When Ge2SeS (alloy, Pnma) is measured, the smallest direct gap is 1.38 eV (polarised absorption and photoreflectance). Calculations on Ge2SeS (Pmc21) with LDA yield a calculated minimum direct band gap of 0.770 eV.
With GGA-PBEsol, we obtain for Co$_5$Mo$_3$ (R32) (on the lattice of W5Mo3) (remark: doubtful) an average DOS within approximately ±0.2 eV of the Fermi level of 1.248 states/eV per atom.
Calculations on InGaAl4N6 (Cm) (under biaxial strain of +0.8% in the (100) plane) with PET-OMAD-S+D3(BJ) (machine-learned potential) yield a cell volume per atom of 11.3 Å^3/atom.
As measured, AlAs (zincblende, F-43m) at ambient pressure has a static permittivity of 10.1 (300 K). Calculations on zinc-blende AlAs (F$\bar{4}$3m) (at 1 GPa) with GGA-PBEsol yield a static relative permittivity of 11.4.
With PW91, we obtain for AuAg$_3$In$_3$Ga (Amm2) (-3% biaxial strain in the (010) plane) an average DOS within approximately ±0.2 eV of the Fermi level of 0.351 states/eV per atom.
Calculations on CuI$_2$ (P4/mmm) with SCAN (remark: doubtful) yield an average DOS within approximately ±0.2 eV of the Fermi level of 0.492 states/eV per atom.
Calculations on Sr$_3$MgPtO$_6$ (R$\bar{3}$c) (+0.8% uniaxial strain along [1-100]) with LDA (remark: doubtful) yield an electron effective mass of 3.72 m_0.
With AM05, we obtain for TiTaSi$_4$ (F222) (+4.5% uniaxial strain along [100]) an average DOS within approximately ±0.2 eV of the Fermi level of 0.259 states/eV per atom.
Calculations on AgAu4Pd (P-6m2) (at 12 GPa) with EAM (force field) yield a cell volume per atom of 15.7 Å^3/atom.
Calculations on rock-salt EuTe (Fm-3m) with r²SCAN (remark: doubtful) yield an average DOS within approximately ±0.2 eV of the Fermi level of 0.428 states/eV per atom and a spin polarization near E$_F$ of 92.26 %.
Calculations on WAs (I4$_1$md) with GGA-PBEsol yield a mass per unit volume of 13.40 g/cm³, an average nearest-neighbor distance of 2.545 Å, a lattice parameter a of 3.345 Å, a c lattice constant of 11.46 Å and a mean W-site bond distance (CN = 6) of 2.547 Å.
Calculations on CdZn$_5$O$_6$ (Cm) (+1.2% biaxial strain in the (100) plane) with revPBE yield a strain energy of 2.319 meV per atom and a mean biaxial stress (tension positive) of 2.240 GPa.
With GGA-PBEsol, we obtain for a free-standing 2D crystal of GeSb$_2$Te$_4$ (remark: without LO-TO splitting) a top zone-centre optical mode of 194 cm-1.
Calculations on MgGaP$_2$C$_2$ (Pmm2) with PET-OMAD-S (machine-learned potential) yield a formation energy from the elements of 0.20 eV atom⁻¹.
With GGA-PBE, we obtain for WTeMo$_2$O$_{12}$ (I4mm) (+3% biaxial strain in the (001) plane) a lattice parameter a of 7.835 Å, a c lattice constant of 7.717 Å, a mass per unit volume of 4.875 g/cm³, an average nearest-neighbor distance of 1.893 Å, a shortest Te–neighbor distance in the first coordination shell of 1.936 Å and a longest Te bond length in the first coordination shell of 1.976 Å.
With GGA-PBE, we obtain for Ba$_2$ZrSnO$_6$ (P4/mmm) (remark: doubtful) a m$_h$* (harmonic average over directions) of 1.157 m_0.
With GGA-PBEsol, we obtain for C14 TiFe$_2$ (-4.5% biaxial strain in the (0001) plane, other dimensions held) a magnetic moment per atom of 0.24 μ_B/atom.
Calculations on Rb$_2$Mg$_2$SbBi (P4mm) with GGA-PBE yield an electron effective mass of 0.09 m_0.
With GGA-PBE, we obtain for HfNbO4 (Pmmn) (+1% biaxial strain in the (001) plane) a cell volume per atom of 11.3 Å^3/atom.
With PET-MAD-S 1.6 (machine-learned potential), we obtain for MgY$_2$GeS$_6$ (P$\bar{6}$m2) (at 4 GPa) a cell volume per atom of 22.2 Å^3/atom.
With GGA-PBE, we obtain for Pt3PdGeSi3 (Pm) (+1.6% biaxial strain in the (001) plane) a longest Si bond length in the first coordination shell of 3.003 Å and an out-of-plane strain normal to (001) of -1.568 %.
With PBE0, we obtain for Sn$_2$SeTe (Amm2) (+3% biaxial strain in the (001) plane, other dimensions held) a calculated band gap of 1.23 eV.
With revPBE, we obtain for W$_3$MoGeSi$_7$ (Imm2) (remark: doubtful: it includes the strain energy of another functional's geometry) a formation energy from the elements of -0.29 eV atom⁻¹.
With WC, we obtain for W$_3$MoO$_{12}$ (Pmm2) a cell volume per atom of 13.9 Å^3/atom.